## AuAsO4 [I-4]
vdW-DF results
volume per atom: 14.5 Å³/atom

## orthorhombic V₃B₄ [#71]
PBEsol results
volume per atom: 8.3 Å³/atom
measured: volume = 8.62 Å³/atom (295 K, diffraction)

## tetragonal BaLiCuAs₂ [#129]
HSE06 results
volume per atom: 20.9 Å³/atom

## tetragonal MnCoSn₄ [#97]
r2SCAN results
remark: doubtful
volume per atom: 19.7 Å³/atom

## rhombohedral In₅NP₂Sb₂ [#160]
PET-OMat-S (machine-learned potential) results
volume per atom: 27.9 Å³/atom

## γ′-GaSe [#166]
PET-OMAD-S+D3(BJ) (machine-learned potential) results
volume per atom: 23.0 Å³/atom
measured: GaSe (P63/mmc): volume = 24.13 Å³/atom (diffraction)

## tetragonal ordered KMgAs₀.₅Sb₀.₅ [#99]
r2SCAN+SOC results
volume per atom: 29.3 Å³/atom

## tetragonal Ti₄Fe₂PdPtSb₄ [#82]
MACE-MPA-0 (machine-learned potential) results
volume per atom: 18.0 Å³/atom

## cubic Nb₄VMo₃Cr₁₆ [#215]
PET-OMat-S (machine-learned potential) results
volume per atom: 13.5 Å³/atom

## cubic ScHfIrCu [#216]
r2SCAN results
volume per atom: 16.9 Å³/atom

## tetragonal Ca₃Mg₄ [#139]
PET-MAD-S 1.6 (machine-learned potential) results
volume per atom: 30.6 Å³/atom

## tetragonal HfRuNiSi₂ [#119]
MACE-MPA-0 (machine-learned potential) results
volume per atom: 14.6 Å³/atom

## rhombohedral Tl₂ZrBr₆ [#148]
optB88-vdW results
volume per atom: 32.3 Å³/atom

## tetragonal ordered Mg₀.₅Cd₀.₅Se [#115]
PET-MAD-S 1.6 (machine-learned potential) results
volume per atom: 27.5 Å³/atom

## triclinic ordered ZnTe₀.₂S₀.₄Se₀.₄ [#1]
PET-MAD-S 1.6 (machine-learned potential) results
volume per atom: 22.4 Å³/atom

## tetragonal Cs₂TiBr₅I [#107]
PBEsol results
volume per atom: 34.7 Å³/atom

## Pd4PtAg3 [Pm]
PBEsol results
volume per atom: 15.3 Å³/atom

## LaAsTe [Pnma]
r2SCAN results
volume per atom: 28.9 Å³/atom
measured: volume = 28.05 Å³/atom (153 K, diffraction)

## orthorhombic Ti₃AuAl₂ [#65]
SevenNet-l3i5 (machine-learned potential) results
volume per atom: 16.3 Å³/atom

## orthorhombic Pb₂MgGeS₄ [#25]
PET-OMat-S (machine-learned potential) results
volume per atom: 23.2 Å³/atom

## rhombohedral ScO [#166]
PBEsol results
volume per atom: 14.0 Å³/atom

## triclinic NbMoS₃Se [#1]
GFN1-xTB (tight binding) results
volume per atom: 16.9 Å³/atom

## monoclinic HoH₂O₂Cl [#11]
SevenNet-l3i5 (machine-learned potential) results
volume per atom: 12.1 Å³/atom
measured: volume = 11.86 Å³/atom (140 K, diffraction)

## tetragonal MoIr₂Rh₄Ga [#123]
PET-MAD-S 1.6 (machine-learned potential) results
volume per atom: 14.0 Å³/atom